corundum-type V2O3 (R-3c, No. 167); DFT-r2SCAN; ρ: 5.02 g/cc; formation energy ΔEcp relative to the most competing phases: -38 meV/atom; E_coh per atom: 6.23 eV atom⁻¹; vs expt.: density 4.84 g/cm³, cohesive energy 6.21 eV per atom (heats of formation)
Bi4Te3S3 (R3m, No. 160); HSE06+D3; average volume per atom: 28.3 Å3/atom
SnSiI8 (P213, No. 198); r²SCAN+rVV10; magnetic moment: 0.00 μB/atom
Ga3Be4Ge2As3Te4(021) surface (P2221, No. 17); r²SCAN+rVV10; surface energy σ: 0.79 J m⁻²
ZnMg2O3 (Cmc21, No. 36); DFT-HSE06; average volume per atom: 11.8 Å3/atom
Ba3SrRu2O9 (P63/mmc), (0001) surface; DFT-r2SCAN (remark: may be polar); surface energy σ: 1.13 J m⁻²
AuPt4Pd (C2/m, No. 12); DFT-r2SCAN; E_f: -0.02 eV atom⁻¹
Gd8Si4O19 (P21, No. 4); DFT-r2SCAN (remark: the magnetic order is undecided); site magnetic moment (max.): 6.88 μ_B; saturation magnetic polarisation Js: 0.00 T; energy of the lowest non-ferromagnetic order relative to the ferromagnetic state: -2 meV per magnetic atom
VNbTa6P8(212) surface (Pmm2, No. 25); DFT-PBEsol; surface energy σ: 2.50 J m⁻²
trirutile ZnSb2O6; DFT-HSE06; calculated Eg (direct): 2.85 eV; ρ: 6.62 g/cc; vs expt.: band gap 3.31 eV (single crystal, 295 K, UV-vis absorption edge), density 6.73 g/cm³ (ordoñezite, calculated from X-ray cell)
ZnMgCu2Cs2Te4 (C222, No. 21), V_Te; the study of a defect in HSE06 (with r²SCAN's lattice and size correction); EC − ED (HSE06): 1.63 eV; HSE06 defect acceptor level above the VBM: 2.18 eV; deepest defect energy level above the VBM or below the CBM, whichever is closer (DFT-HSE06): 0.61 eV
InAlB2O6 (R-3, No. 148); DFT-HSE06; calculated energy gap: 6.04 eV